Calculated properties

spinel ZnCr2Se4
functional: r²SCAN
net magnetization: 0.86 Bohr magnetons per atom
measured: saturation moment per atom 0.8571 μB (spinel, 2 K, magnetisation)

ErFeO3 orthoferrite
functional: revPBE+D3
remark: of the electrons alone, at long wavelengths
real part of the refractive index: 3.37
birefringence: 0.224

Ag in Fm-3m
functional: OFR2
V/N: 16.8 Å3/atom
measured: volume 17.06 Å³/atom (diffraction)

MoPt2-type VPt2 in Immm
functional: PBEsol
net magnetization: 0.00 Bohr magnetons per atom

ErBiW2O9 in Pnma
functional: BLYP
V/N: 14.5 Å3/atom
measured: volume 13.79 Å³/atom (293 K, diffraction)

double perovskite Ba2YTaO6 in Fm-3m
functional: PBE+D3
a: 8.460 Å
measured: a = 8.435 Å (diffraction)

FeB-type MnB in Pnma
functional: r2SCAN+rVV10
energy of cohesion: 5.38 eV/atom

D024 TiPd3
functional: optB88-vdW
V/N: 15.1 Å3/atom
measured: TiPd3 (Pm-3m): volume 13.94 Å³/atom (diffraction)

B31 NiSi
functional: vdW-DF2
formation enthalpy: -0.23 eV/atom
measured: formation enthalpy -86.3 kJ/mol

spinel MnFe2O4, based on the r²SCAN + U crystal structure
functional: HISS
theoretical electronic band gap: 2.46 eV
measured: MnFe2O4 (Fd-3m): band gap 1.5 eV (nanostructure, 6 nm, diffuse reflectance)

Ba5Nb4O15 in P-3m1
functional: PBE0
remark: of the electrons alone, at long wavelengths
real part of the refractive index: 2.08
birefringence: 0.120

alpha-KHF2 in I4/mcm
functional: vdW-DF3-opt2
V/N: 13.3 Å3/atom
measured: volume 13.68 Å³/atom (diffraction)

α-BiB3O6
functional: HSE06+D3
effective isotropic shear modulus μ: 35.2 GPa
orientation-averaged Young's modulus: 87.0 GPa
isotropic transverse contraction ratio: 0.236
elastic stiffness c11: 235 GPa
elastic stiffness c12: 69.6 GPa
elastic stiffness c13: 72.8 GPa

rhombohedral CrBr3
functional: r2SCAN0
theoretical electronic band gap: 4.08 eV
measured: optical gap 1.48 eV (1.6 K, photoluminescence)

GdPd3 in Pm-3m
functional: PBEsol
V/N: 16.9 Å3/atom
measured: volume 16.98 Å³/atom (diffraction)

pseudo-hollandite TlCr5Se8
functional: r2SCAN, corrected for spin-orbit coupling
formation enthalpy: -0.81 eV/atom

Rh2S3 in Pbcn
functional: vdW-DF3-opt2
a: 8.495 Å
b: 6.010 Å
unit cell dimension c: 6.150 Å
measured: a = 8.462, b = 5.985, c = 6.138 Å (diffraction, on the paper's own axes)

Bi2MnTe4 in R-3m
functional: SCAN
spin moment per Mn atom: 4.42 μB
measured: ordered moment 4.04 μB (for Mn, 10 K, neutron powder diffraction)

crocoite (PbCrO4)
functional: B3LYP
theoretical electronic band gap: 3.53 eV
measured: band gap 2.3 eV (monazite, monoclinic P21/n, optical absorption)

hexagonal CrH
functional: vdW-DF2
spin moment per Cr atom: 0.00 μB

half-Heusler TiCoSb
functional: PBEsol
formation enthalpy: -0.71 eV/atom

haydeeite (Cu3Mg(OH)6Cl2)
functional: vdW-DF-cx
formation enthalpy: -1.08 eV/atom

KSbSe2 in P-1
functional: HSE06+D3
formation enthalpy: -0.79 eV/atom

B20 FeGe in P213
functional: PBE
longitudinal velocity of sound: 5.67 km s⁻¹
transverse sound speed c_T: 3.13 km s⁻¹
Θ_D: 444 K
measured: Debye temperature 390 K (cubic B20, single crystal, calorimetric, low-temperature specific heat)

CrCl3 in C2/m, using the Hubbard-U-corrected r2SCAN-rVV10 structure
functional: r2SCANh
theoretical electronic band gap: 3.50 eV
measured: optical gap 3.1 eV (monoclinic layered, optical transmission)

rock-salt LaS
functional: B3LYP
remark: the same as its TO mode, since it is a metal in this method
ω_LO(q → 0): 246 cm-1

CsCl-type LaAg in Pm-3m, on the r2SCAN structure
functional: RPA
formation enthalpy: -0.18 eV/atom

perovskite YTiO3 in Pnma
functional: PBE0
theoretical lowest direct bandgap: 2.98 eV
measured: band gap 1.0 eV (perovskite, Mott insulator)

SrAl2O4 in P21, on the r2SCAN structure
functional: G0W0 from r2SCAN
theoretical lowest direct bandgap: 7.41 eV
measured: band gap 6.5 eV

monoclinic WO2 in P21/c
functional: HSE06+D3
spin moment per W atom: 0.00 μB

spinel ZnMn2O4
functional: r2SCAN0
spin moment per Mn atom: 3.35 μB

GdAg2 in I4/mmm
functional: HSE06
formation enthalpy: -0.26 eV/atom